First-principles data

Calculations on Ta2VMo2 in R-3m with PET-MAD-S 1.6 (machine-learned potential) (remark: without LO-TO splitting) yield a top optical phonon of 215 cm-1. Calculations on Ba2MgAu in P4/mmm with DFT-PBEsol yield an energy of formation of -0.35 eV/atom. With SOGGA, we obtain for Cd4MgSeTe4 in I-4m2 a mean electron mass of 0.08 m_e. Calculations on Au3NbSeTe3 in R3m with DFT-PBEsol yield a volume of 28.9 Å³/atom. With r2SCAN+SOC, we obtain for Hf3TiAl2C2 in P3m1 a density of states within about 0.2 eV of the Fermi level of 0.296 states/eV per atom. Calculations on AuSi2P3 in Imm2 with optPBE-vdW yield a theoretical band gap of 0.00 eV. Calculations on Ba3InO in Pm-3m (+3% biaxial strain in the (001) plane) with BLYP yield a volume of 36.7 Å³/atom. With DFT-r2SCAN, we obtain for Y3Au2Ga in P4/mmm (+0.75% uniaxial strain parallel to [100]) a lowest optical phonon at the zone centre (negative if imaginary) of 44.90 cm⁻¹. Calculations on LuGaTe3 in Cmc2_1 (at the lattice parameters of ScGaTe3) with rVV10 yield a lowest optical phonon at the zone centre (negative if imaginary) of 27.39 cm⁻¹. Calculations on ZnO2 in Pa-3 (+1% biaxial strain in the (001) plane) with DFT-PBEsol yield a volume of 9.7 Å³/atom. With DFT-PBEsol, we obtain for LaCuGa6 in P4/mmm a phonon-limited resistivity at 300 K of 16.8 μΩ cm. Calculations on L12 PtCo3 with DFT-r2SCAN yield a density of 12.66 g/cm³, a mean distance to the nearest neighbour of 2.583 Å, a lattice constant a of 3.653 Å and a mean distance from the Co site to its 12 nearest neighbours of 2.583 Å. In experiments on PtCo3 (Pm-3m), a = 3.664 Å. With LAK, we obtain for ScTi2Zn6 in P6/mmm (remark: doubtful: it includes the strain energy of another functional's geometry) an energy of formation of -0.21 eV/atom. With DFT-PBEsol, we obtain for ZnAsP in C2 a volume of 19.3 Å³/atom. With EV93, we obtain for Ruddlesden-Popper Ba2ZrO4 ((001) plane strained biaxially by -4.5%) a mean electronic relative permittivity of 4.394, a long-wavelength refractive index (mean over directions) of 2.096 and a birefringence (extraordinary less ordinary index) of -0.016. With PET-OMAD-S (machine-learned potential), we obtain for CuAg2VTe4 in P-42m an elastic Debye temperature of 144.1 K. Calculations on AgSn2 in Fm-3m ((111) plane strained biaxially by -1.6%) with r2SCAN+SOC yield a volume of 25.8 Å³/atom. With BEEF-vdW, we obtain for AgCu2PS4 in Pmn21 (+2.4% uniaxial strain along [010], other dimensions held) an energy relative to the unstrained cell of 2.875 meV/atom and a uniaxial stress, positive in tension of 2.094 GPa. Calculations on Mn2PtGe in P4/mmm with DFT-HSE06 yield a lowest optical phonon at the zone centre (negative if imaginary) of 86.07 cm⁻¹. Calculations on RuIr in P4/nmm (on the lattice of RuNi) with DFT-PBEsol yield a phonon-limited resistivity at 300 K of 3.8 μΩ cm. With DFT-HSE06, we obtain for Ru2SiP in P4/mmm a theoretical band gap of 0.00 eV. Calculations on CrCu3Te2Se2 in Cmm2 with optB86b-vdW+SOC yield a net moment of 0.13 μB/atom. With DFT-r2SCAN, we obtain for Rh2CuGa in Fm-3m a phonon-limited resistivity at 300 K of 6.9 μΩ cm. With DFT-PBEsol, we obtain for tungsten (+2.25% uniaxial strain parallel to [110]) a phonon-limited resistivity at 300 K of 5.4 μΩ cm. As measured, unstrained W (bcc, Im-3m) has a resistivity of 5.49 μΩ cm (293 K). Calculations on Cd5ZnSSe5 in R3 with r2SCAN+rVV10 yield a volume of 26.7 Å³/atom. With N12, we obtain for V3Ag2 in Fmmm a volume of 14.8 Å³/atom. Calculations on Tl2Ga2SSe3 in R3m with r2SCAN+D3(BJ) yield an energy of formation of -0.43 eV/atom. Calculations on LaNiCuSi in P6_3mc (at the lattice parameters of SrNiCuSi) with DFT-PBEsol yield a phonon-limited resistivity at 300 K of 40.8 μΩ cm. Calculations on ZrSeS in P2/m with r2SCAN+D3(BJ) yield a volume of 24.2 Å³/atom. Calculations on MgYScHfO6 in R3 ((0001) biaxial strain, ε∥ = -3.6%, ε⊥ = 0) with DFT-r2SCAN yield a mean distance to the nearest neighbour of 2.014 Å, a shortest distance from Hf to its first shell of neighbours of 2.001 Å and a longest distance from Hf to its first shell of neighbours of 2.122 Å. With DFT-r2SCAN, we obtain for Cd2GeSe4 in I-42m ((001) plane strained biaxially by +2.4%) a lattice constant a of 6.314 Å, a lattice constant c of 10.23 Å, a density of 4.997 g/cm³, a mean distance to the nearest neighbour of 2.454 Å, a shortest distance from Se to its first shell of neighbours of 2.367 Å and a longest distance from Se to its first shell of neighbours of 2.669 Å. With r2SCAN+D3(BJ)-ATM, we obtain for beryllium peroxide in Pa-3 ((001) biaxial strain, ε∥ = +2%, ε⊥ = 0) a lowest optical phonon at the zone centre (negative if imaginary) of 257.1 cm⁻¹, a mean electronic relative permittivity of 3.512 and a long-wavelength refractive index (mean over directions) of 1.874.